Calculated properties

- cubic Ba2BiTaO6 in Fm-3m, No. 225: DFT (r2SCAN) calculated band gap 3.02 eV [expt.: Ba2BiTaO6 (R-3): band gap 3.2 eV (film, 40 nm, optical absorption)]
- HfWCSi in R3m, -1.6% biaxial strain in the (0001) plane: PET-MAD-S 1.6 (machine-learned potential) E(ε) − E(0) 6.564 meV per atom, average of the two in-plane principal stresses (tension taken as positive) -4.622 GPa